Computed values

crystal & space group & case & experiment & theory & volume [Å³ per atom] \\
\hline
Al2NP & R3m & (0001) biaxial strain, ε = -4.5% & - & rSCAN & 13.9 \\
HgPbSe2 & P3m1 & - & - & SOGGA11 & 37.7 \\
Na2RbCsS2 & P4mm & - & - & r2SCAN & 29.1 \\
Sn3Zn4GeN8 & P1 & P = 5 GPa & - & r2SCAN & 12.5 \\
Rh5Ti & Cmmm & P = 15 GPa & - & LDA & 12.8 \\
InBiO4 & Cmmm & +1.5% biaxial strain in the (001) plane & - & PBEsol & 13.7 \\
GaAlAsSb & P3m1 & at 2 GPa & - & r2SCAN & 25.1 \\
D019 GaFe3 & - & -0.8% [0001] uniaxial strain & unstrained GaFe3 (Pm-3m): volume 12.67 Å³/atom (diffraction) & LDA & 10.9 \\
CuV2S4 & Imm2 & - & - & MACE-MPA-0 (machine-learned potential) & 18.7 \\
CdSr2O3 & Imm2 & (001) biaxial strain, ε = +2.4% & - & PBEsol & 16.0 \\
Cu2Al2SeSTe2 & C2 & +1.5% uniaxial strain along [010] & - & SevenNet-0+D3(BJ) (machine-learned potential) & 23.0 \\
Sn2Pb2Se2TeS & Cm & +0.8% [010] uniaxial strain & - & r²SCAN0 & 29.6 \\
Hf3SSe2Te3 & P3m1 & (0001) biaxial strain, ε = -1.5% & - & rVV10 & 27.3 \\
Pd2LaEuSb2 & P-3m1 & - & - & PBEsol+U & 25.2 \\
wurtzite MgSe & - & (11-20) biaxial strain, ε = +3.6% & - & r²SCAN-L & 27.0 \\
CsRb3K2As2 & P3m1 & - & - & r2SCAN & 41.7 \\
Co2FePd5 & I4/mmm & - & - & r2SCAN & 13.8 \\
BiRuNb & F-43m & - & - & OFR2 & 20.3 \\
Ga3IrLa & I4mm & - & - & HSE06 & 20.0 \\
SiSn & P-6m2 & P = 2 GPa & - & GFN1-xTB (tight binding) & 26.5 \\
MoWNb2 & Fm-3m & - & - & optB86b-vdW & 16.6 \\
NiAgIn & F-43m & - & - & PBEsol & 17.9 \\
Zn2Rh3Mo & P4/mmm & - & - & PBEsol & 13.5 \\
Hg4S2SeTe & P-4m2 & - & - & PBEsol & 28.4 \\